DFT results

Crystal & Space group & lab value & Functional & Volume per atom [Å^3/atom] \\
\hline
NiNbTi2 & P4/mmm, tetragonal & - & r2SCAN & 15 \\
NbAs & P63/mmc, hexagonal & NbAs (I41md): volume 17.39 Å³/atom (diffraction) & r2SCAN & 18 \\